alpha-Mg2P2O7: calculated and measured properties

Static dielectric constant
- calculated, DFT (r2SCAN): 6.54
- calculated, DFT (PBEsol): 6.95
- lab: 6.1 (α, ceramic, at microwave frequency)

Volume
- calculated, DFT (r2SCAN): 10.88 Å³/atom
- calculated, MACE-MPA-0 (machine-learned potential): 11.21 Å³/atom
- calculated, DFT (PBEsol): 10.95 Å³/atom
- lab: 10.82 Å³/atom (296 K, diffraction)
- lab: 10.84 Å³/atom (diffraction)

Density
- calculated, DFT (r2SCAN): 3.09 g/cm³
- lab: 3.058 g/cm³ (monoclinic)
- lab: 3.06 g/cm³ (monoclinic)